orthorhombic Hf3 Lu2 [Cmme], (010) slab
functional: r2SCAN
surface formation energy: 0.84 J/m^2

triclinic F8 Mo2 Sn1 [P1̄]
functional: r2SCAN
net magnetic moment μ: 0.00 μB per atom

trigonal Ca2 F2 S1 [P3̄m1], (0001) slab
functional: r2SCAN
surface formation energy: 0.52 J/m^2

tetragonal Bi2 Mg5 Te2 [I4̄2d], (110) slab
functional: r2SCAN+rVV10
VBM depth below vacuum: 5.03 eV

orthorhombic Ga1 La1 Sb2 [Cmcm]
functional: r2SCAN+rVV10
modulus of rigidity: 34 GPa
Young's modulus: 85 GPa

NaWO3 [Cmcm]
functional: r2SCAN
cell volume per atom: 11.8 Å³/atom
expt.: NaWO3 (Pm-3m): volume = 11.41 Å³/atom (diffraction)

Tl2HgCdInTa3O14 [C2/c], (010) surface
functional: r2SCAN
remark: from the mean of two faces 0.6 eV apart; a learned potential puts a cut that couldn't be used 0.16 J/m² lower
semilocal ionisation potential IP = E_vac − EV: 7.49 eV
semilocal electron affinity χ = E_vac − EC: 6.29 eV

tetragonal Cs2 O3 Pb2 [I4₁/a], (001) slab
functional: DD-RSH-CAM, as a correction to r2SCAN
ionisation energy of the most stable surface (DD-RSH-CAM): 4.72 eV
electron affinity (EA) from the DD-RSH-CAM hybrid functional: -0.10 eV

NiAlBO4 [Pnma]
functional: r2SCAN+U
formation enthalpy: -2.55 eV atom⁻¹

monoclinic Bi2 Mg1 Te4 [C2/m], (001) slab
functional: r2SCAN+rVV10
surface formation energy: 0.25 J/m^2

orthorhombic H₄Si₂C₂OF₂ [Imm2]
functional: r2SCAN+rVV10
hole self-trapping energy: 0.10 eV
hole polaron level above the VBM: 1.10 eV

NdYGaAlO6 [P-1], (112) surface
functional: r2SCAN
surface formation energy: 1.51 J/m^2